| Crystal | Symmetry | Case | Functional | Remark | Result | measured |
|---|---|---|---|---|---|---|
| tetragonal Bi1 Nb1 O8 Si2 | I-4m2 | (100) facet, 10.2 Å thin film | r2SCAN meta-GGA | - | E_vac − E_VBM 6.68 eV | - |
| trigonal As1 Ga3 P1 Sb1 | P3m1 | Sn atom occupying a Ga lattice site (SnGa) (next to 1 As and 3 P), sublattice concentration 1/12 | DFT-LDA | doubtful | cell spin magnetic moment 0.000 Bohr magnetons; highest spin magnetic moment among all atomic sites 0.000 Bohr magnetons | - |
| beta-Ge₃N₄ | - | neutral N vacancy (VN) (site 2 of 2), 28-atom supercell | BLYP+D3 | doubtful: the moment doesn't fit the electron count, so bands are partly filled on this k-mesh | cell spin magnetic moment 0.504 Bohr magnetons; highest spin magnetic moment among all atomic sites 0.084 Bohr magnetons | - |
| monoclinic Fe1 Se4 Ta1 | Cm | - | PBE+D3(BJ) | - | average interlayer spacing 6.253 Å | - |
| wurtzite HgSe | - | (11-20) facet, 4.3 Å thin film | PET-OMAD-S (machine-learned potential) | - | surface energy σ 0.14 J m-2 | - |
| orthorhombic Fe1 Sb2 | Pnnm | (110) facet, 8.6 Å thin film | WC | doubtful | work function Φ 4.27 eV | - |
| C54 TiGe₂ | Fddd | (010) facet, 10.7 Å thin film | r2SCAN meta-GGA | doubtful: it includes the strain energy of another functional's geometry | surface energy σ 1.34 J m-2 | - |
| orthorhombic Al2 As1 Ga3 P4 | Imm2 | (100) facet, 7.9 Å thin film | DFT (PBE) | - | EA 4.10 eV | - |
| orthorhombic ordered Ta₀.₅Nb₀.₅P | Imm2 | (010) facet, 5.0 Å thin film | DFT (PBEsol) | - | surface energy σ 3.02 J m-2 | - |
| Ge4STeSe2 | Pm | - | r2SCAN+rVV10 | - | hole conductivity effective mass (directional harmonic mean) 0.626 mₑ | - |
| cubic ordered Al₀.₇₅Ga₀.₂₅N | Pm-3m | S atom occupying a N lattice site (SN) (next to 6 Al), sublattice concentration 1/16 | HSE06 hybrid DFT | doubtful | cell spin magnetic moment 0.250 Bohr magnetons; highest spin magnetic moment among all atomic sites 0.014 Bohr magnetons | - |
| monoclinic N4 Nb2 Ti1 Zr1 | C2/m | (010) facet, 4.7 Å thin film | DFT (PBE) | - | mean nearest-neighbour distance 2.058 Å; vertical distance between the film's topmost and bottommost nuclei 3.137 Å; minimum atomic pair distance r_min 2.008 Å | - |
| antifluorite Li₂O | - | - | DFT (PBEsol) | - | theoretical VBM–CBM gap 4.84 eV | optical gap = 6.6 eV (optical absorption) |
| PdAu | R-3m | (11-20) surface, 8.6 Å film | DFT (PBE) | - | work function Φ 5.06 eV | - |
| Ge3Sn | P3m1 | - | RPBE | doubtful | near-Fermi-level density of states (DOS, window half-width ≈ 0.4 eV) 0.130 states/eV per atom | - |
| orthorhombic Pd5 Pt1 Si3 | Amm2 | (010) facet, 16.8 Å thin film | DFT (PBE) | doubtful: the k-mesh, or the interpolation on it, may be too coarse | near-Fermi-level density of states (DOS, window half-width ≈ 0.2 eV) 0.234 states/eV per atom | - |
| hexagonal Be2 Mn1 | P6₃/mmc | - | DFT (PBEsol) | - | near-Fermi-level density of states (DOS, window half-width ≈ 0.4 eV) 0.633 states/eV per atom | - |
| trigonal Mo1 N2 Ti1 | P-3m1 | (10-10) facet, 9.8 Å thin film | DFT (PBE) | - | work function Φ 4.19 eV | - |
| tetragonal Nb2 O6 Pb1 Sr1 | P4/mmm | In atom occupying a Pb lattice site (InPb), sublattice concentration 1/4 | RPBE | - | near-Fermi-level density of states (DOS, window half-width ≈ 0.4 eV) 0.276 states/eV per atom | - |
| monoclinic Ca1 Cd4 Sb4 Sr1 | C2/m | (010) facet, 4.7 Å thin film | r2SCAN meta-GGA | doubtful: it includes the strain energy of another functional's geometry | surface energy σ 0.49 J m-2 | - |
| triclinic Na4 O5 Te1 | P-1 | - | MACE-MPA-0 (machine-learned potential) | - | E_form -1.66 eV per atom | - |
| MoSi2-type Cr₂Al | - | - | RPBE | doubtful: it includes the strain energy of another functional's geometry | E_form -0.09 eV per atom | formation enthalpy = -32.7 kJ/mol (C11) |
| monoclinic Ge1 Ni3 Ti2 | C2 | - | DFT (PBEsol) | - | near-Fermi-level density of states (DOS, window half-width ≈ 0.4 eV) 0.753 states/eV per atom | - |
| Ga3 Se1 Te2 | - | Sb atom occupying a Te lattice site (SbTe) (site 4 of 4) in a sheet, Sb doping level: 12.5% | DFT (PBEsol) | - | vertical distance between the top and bottom atoms 5.543 Å; average bond length at the dopant site (3 nearest neighbors) 2.665 Å; relative change in area per atom -1.828 % | - |
| MgGeN2 | P3m1 | (11-20) surface, 9.7 Å film | DFT (PBE) | - | E_vac − E_VBM 4.85 eV | - |
| Mg2ZnO3 | P-3m1 | (10-10) surface, 10.4 Å film | TPSS | doubtful: it includes the strain energy of another functional's geometry | surface energy σ 2.72 J m-2 | - |
| orthorhombic ordered Ge₀.₂₅Si₀.₇₅ | Cmcm | P atom occupying a Si lattice site (PSi) (next to 1 Ge and 3 Si), sublattice concentration 1/24 | DFT (PBEsol) | - | ΔE_sub 0.19 eV | - |
| NbW3S2Se6 | P3m1 | - | GFN1-xTB (tight binding) | - | near-Fermi-level density of states (DOS, window half-width ≈ 0.4 eV) 0.368 states/eV per atom | - |
| Sn3SiGe4 | P-43m | - | r2SCAN meta-GGA | - | cell parameter a 5.978 Å | - |
| rhombohedral InSe | - | 2D slab, 2L | PBE+D3(BJ) | - | E_vac − E_VBM 5.62 eV | - |
| α′-Ag₃In | - | (111) facet, 9.8 Å thin film | DFT (PBE) | - | surface energy σ 0.58 J m-2 | - |
| AuAg9InSn | P4mm | neutral Ag vacancy (next to 8 Ag and 4 Au), 24-atom cell, from the pure elements | rSCAN | doubtful: it includes the strain energy of another functional's geometry | E_form 0.79 eV | - |